* trigonal AlGa3S4F4 in P3m1, No. 156: rVV10 bulk elastic modulus 38 GPa
* cubic Fr2MoAgBr6 (francium molybdenum silver bromide) in Fm-3m, No. 225, Cs-on-Fr substitution, 1/8 substitution: revM11 theoretical maximum gap around the Fermi energy 7.683 eV, theoretical E_LUMO − E_HOMO 7.683 eV, total spin magnetic moment of the cell 12 Bohr magnetons, largest atomic spin magnetic moment 2.661 Bohr magnetons
* monoclinic Mg2V2O7 (magnesium vanadium oxide) in C2/m, No. 12, neutral vacant O site (4-fold site), 33 atoms per supercell: LAK (remark: doubtful) theoretical maximum gap around the Fermi energy 2.221 eV
* (10-10)-oriented alpha-UO3 surface in P-3m1, No. 164, 16.3 Å thin film: HSE mean distance to the closest neighbouring atom 2.107 Å, film thickness t from the outermost nuclear positions 15.14 Å, minimum nearest-neighbour distance 2.018 Å
* Hf3TaSe8 in P-3m1: r²SCAN D(E) averaged from about 0.4 eV below to about 0.4 eV above EF 0.235 states/eV per atom
* Ti6Bi2N, (0001) film, about 14 Å thick (on the ordered crystal's own axes), with Sc for the outermost Bi: GGA-PBEsol E_vac − EF 4.24 eV
* triclinic intermetallic Mg2Pt3Pd8 in P-1, No. 2, neutral Pt-on-Pd antisite defect (next to 2 Mg, 8 Pd and 2 Pt), 26 atoms per supercell: r²SCAN D(E) averaged from about 0.4 eV below to about 0.4 eV above EF 1.020 states/eV per atom
* CoSn2 in I4/mcm, Nb substituting for Sn, 1 in 16: r²SCAN+SOC substitutional energy -0.03 eV
* B4PAsSb2 in R3m, (11-20) surface, 8.7 Å film: DFT-LDA theoretical direct band gap 0.475 eV
* (11-20)-oriented rhombohedral CsBrF6 surface in R-3m, No. 166, 14.4 Å thin film: r²SCAN surface energy per unit area 0.12 J/m^2
* (110)-oriented tetragonal intermetallic Ti5Ru3 surface in P4/mmm, No. 123, 10.8 Å thin film: HSE theoretical energy band gap 0.00 eV
* tetragonal intermetallic AuSn4 in I41/a, No. 88: GGA-PBEsol cell volume per atom 25.2 A^3/atom [measured: AuSn4 (Aea2): volume 24.84 Å³/atom (diffraction)]